First-principles data

Within r2SCAN+rVV10, monoclinic C23H12OS2 (No. 5) is found to have a volume of 10.1 Å³ per atom. Experimentally, it has a volume of 10.74 Å³/atom (292 K, diffraction). Within r2SCAN, tetragonal Tl3Zn2F7 (No. 139) is found to have a volume of 15.6 Å³ per atom. tetragonal MoPt3 (No. 139) was studied in r2SCAN, where its volume equals 15.2 Å³ per atom. Within r2SCAN, cubic TaMnRhGa (No. 216) is found to have a volume of 13.9 Å³ per atom. Within r2SCAN+rVV10, monoclinic Cs4NpCl7 (No. 12) is found to have a volume of 38.1 Å³ per atom. monoclinic Na2BiNi2O6 (No. 12) was studied in r2SCAN+U, where its volume equals 12.2 Å³ per atom. monoclinic Ti2V4Fe3C3 (No. 15) was studied in r2SCAN, where its volume equals 11.6 Å³ per atom. Within r2SCAN, rhombohedral Pr2Ni7 (No. 166) is found to have a volume of 14.6 Å³ per atom. Within r2SCAN, tetragonal Ag4ZrF10 (No. 87) is found to have a volume of 13.4 Å³ per atom. monoclinic Ce5PaN6 (No. 12) was studied in r2SCAN, where its volume equals 16.3 Å³ per atom. monoclinic Ag2ZnCoF6 (No. 14) was studied in r2SCAN+U, where its volume equals 12.5 Å³ per atom. monoclinic La6Co3Bi (No. 11) was studied in r2SCAN, where its volume equals 28.6 Å³ per atom. Within r2SCAN, hexagonal YNi2Sn (No. 194) is found to have a volume of 17.6 Å³ per atom. Within r2SCAN+rVV10, Rb3Sr2US6 (C2/m) is found to have a volume of 29.4 Å³ per atom. tetragonal ErPa4O10 (No. 87) was studied in r2SCAN, where its volume equals 13.3 Å³ per atom. tetragonal ScZr2Ga (No. 123) was studied in r2SCAN, where its volume equals 20.5 Å³ per atom.